{"compound": "monoclinic ordered Sb2Se1.5Te1.5", "space_group": "Pm", "system": "Va_Te^× (site 1 of 6), supercell size: 40 atoms, reference: pure elements", "method": "r²SCAN+D3(BJ)-ATM", "remark": "doubtful: it includes the strain energy of another functional's geometry", "defect formation energy [eV]": 1.21}
{"compound": "monoclinic lithium cobalt oxide (LiCo2O4)", "space_group": "P2/m", "method": "DFT-PBEsol", "largest spin moment on one atom [μB]": 0.476}
{"compound": "monoclinic intermetallic AuSn4", "space_group": "C2/c", "system": "N_i^×, supercell size: 30 atoms, reference: pure elements", "method": "DFT-PBE", "remark": "doubtful: it includes the strain energy of another functional's geometry", "defect formation energy [eV]": 1.43}
{"compound": "rhombohedral CdSnPAs(11-20) slab", "space_group": "R3m", "system": "4.2 Å thick film", "method": "PET-OMat-S (machine-learned potential)", "surface energy [J/m2]": 0.31}
{"compound": "t-selenium", "system": "Va_Se^×, 27-site supercell", "method": "PBE+D3", "computed widest gap near the Fermi level [eV]": 0.271, "computed gap between filled and empty levels [eV]": 0.263, "measured": "undoped Se (P3121): band gap 1.85 eV"}
{"compound": "rutile germanium dioxide(1 0 0) slab", "system": "4.5 Å thick film", "method": "DFT-PBE", "ionization energy [eV]": 8.58}
{"compound": "hcp Al", "space_group": "P63/mmc", "system": "neutral Al interstitial, 48-atom cell, from the pure elements", "method": "MACE-MPA-0 (machine-learned potential)", "defect formation energy [eV]": 2.23}
{"compound": "trigonal gallium aluminum nitride (Ga5AlN6)", "space_group": "P31m", "system": "(10-10) surface, 14.4 Å thick film", "method": "DFT-r2SCAN", "ionization energy [eV]": 6.14}
{"compound": "monoclinic Hg3Zn3Te4Se2", "space_group": "Cm", "method": "PET-MAD-S 1.6 (machine-learned potential)", "shear modulus (Hill average) [GPa]": 17.42, "Young's modulus (Hill average) [GPa]": 46.29, "highest zone-centre vibration of the computed cell [cm⁻¹]": 197.7, "energy of mixing from HgZnSe2 and HgZnTe2 in the P3m1 structure [meV/atom]": 6.191}
{"compound": "trigonal indium gallium aluminum nitride (InGa3Al2N6)", "space_group": "P3m1", "system": "C_N (next to 1 Ga and 3 In), 4.17% C doping", "method": "optB88-vdW", "computed widest gap near the Fermi level [eV]": 0.564, "computed gap between filled and empty levels [eV]": 0.000}
{"compound": "CaAgP", "space_group": "P-62m", "method": "DFT-PBE", "volume [Å³/atom]": 20.2, "measured": "volume 19.93 Å³/atom (diffraction)"}
{"compound": "alpha-quartz silica", "space_group": "P3221", "method": "PET-MAD-S 1.6 (machine-learned potential)", "volume [Å³/atom]": 12.6, "measured": "volume 12.62 Å³/atom (diffraction)"}
{"compound": "half-Heusler NiMnSb", "space_group": "F-43m", "system": "neutral Mn-on-Ni antisite, 24-atom cell", "method": "DFT-PBEsol", "remark": "doubtful", "density of states within about 0.4 eV of the Fermi level [states/eV per atom]": 0.339, "spin polarisation near the Fermi level [%]": 72.08, "net spin moment of the cell [μB]": 29, "largest spin moment on one atom [μB]": 3.601}
{"compound": "orthorhombic PbSrHfTiO6", "space_group": "Pmm2", "system": "F_O (next to 2 Hf), 4.17% F doping", "method": "DFT (LDA)", "computed widest gap near the Fermi level [eV]": 2.609, "computed gap between filled and empty levels [eV]": 0.000}
{"compound": "monoclinic ordered Sn0.375Si0.625", "space_group": "Pm", "method": "MACE-MPA-0 (machine-learned potential)", "shear modulus (Hill average) [GPa]": 26.92, "Young's modulus (Hill average) [GPa]": 71.43}
{"compound": "scheelite-type bismuth arsenate(0 0 1) slab", "system": "8.7 Å thick film", "method": "PBE+D3", "electron affinity [eV]": 4.27}